We ran PBEsol on hexagonal perovskite Ba5Nb4O15 and found that its theoretical energy gap is 2.73 eV. When Ba5Nb4O15 (P-3m1) is measured, the band gap is 3.78 eV (powder, diffuse reflectance).
We ran rMS-RPBEl on N substituting for O in Zr2O [P-3m1] (1 in 9) and found that its D(E) averaged from about 0.4 eV below to about 0.4 eV above E_F is 0.367 states/eV per atom.
We ran HSE06 on Pb4SSe2Te [Cmmm, No. 65] and found that its theoretical largest energy gap near the Fermi level is 0.710 eV and its theoretical energy separation between the highest filled and lowest empty states is 0.710 eV.
When the (11-20) face of cesium indium vanadium chloride CsInVCl6 [P312, No. 149] (13.0 Å thin film) is calculated with r²SCAN (remark: not the ground state), the E_surf is 0.27 J/m².
We ran mBEEF on a sheet of ZrW2O8 [P-3m1] (1 layer) and found that its ionization potential (IP) is 9.51 eV.
When HfTaSe3Te [P3m1, No. 156] is calculated with r²SCAN+D3(BJ), the D(E) averaged from about 0.4 eV below to about 0.4 eV above E_F is 0.355 states/eV per atom.
When CsRbNbCl4Br2 [I-4m2, No. 119] is calculated with PBEsol, the incompressibility is 13 GPa.
We ran HSE06 on the indium gallium aluminum arsenide In3Ga4AlAs8 [Pm, No. 6] and found that its theoretical energy gap is 0.68 eV.
We ran r²SCAN on a CoPTe(001) slab [P2_13, No. 198] (5.8 Å thin film) and found that its ionization potential (IP) is 4.87 eV.
We ran r²SCAN on the Ge_Nb defect in fergusonite LaNbO4 (1 out of 4) and found that its average distance from the dopant site to its 4 nearest neighbors is 1.778 Å.
We ran HSE06 on the (110) face of cobalt zinc germanide Co2ZnGe [P4/mmm, No. 123] (4.0 Å thin film) (remark: doubtful: it includes the strain energy of another functional's geometry) and found that its E_surf is 0.31 J/m².
When the tin germanide SnGe [P6_3/mmc, No. 194] is calculated with MACE-MPA-0 (machine-learned potential), the cell volume per atom is 28.8 A^3/atom.